## hexagonal Ni7Gd3B2 (P6_3/mmc)
r2SCAN results
ΔEf: -0.44 eV atom⁻¹

## tetragonal Ga16Fe3Sc4 (P4/mmm)
r2SCAN results
G-modulus: 52 GPa
Young's modulus of elasticity: 132 GPa

## tetragonal Cu2SrO2 (I4_1/amd)
HSE06 results
calculated Eg (direct): 3.19 eV
observed: optical gap = 3.34 eV (at an unstated temperature, by spectroscopic ellipsometry, on a polycrystal)

## monoclinic ZrS2Br2 (C2/m)
r2SCAN+rVV10 results
ΔEf: -1.38 eV atom⁻¹

## trigonal Mo2TeS3 (P3m1), start: HSE06
GW (G₀W₀@HSE06) results
calculated band-gap energy: 0.64 eV

## NiSeO3 (Pnma)
r2SCAN+U+rVV10 results
mean atomic volume: 10.9 Å^3/atom

## rhombohedral InY3O6 (R-3)
r2SCAN results
net magnetization: 0.00 μB per atom

## orthorhombic IrMn5 (Cmmm)
r2SCAN results
remark: the magnetic order is undecided
largest atomic magnetic moment: 3.82 μ_B
net magnetization: 0.42 T
unsigned degree of spin polarisation at EF: 15 %
magnetic energy difference ΔE = E_other − EFM (lowest-energy other order): -296 meV per magnetic atom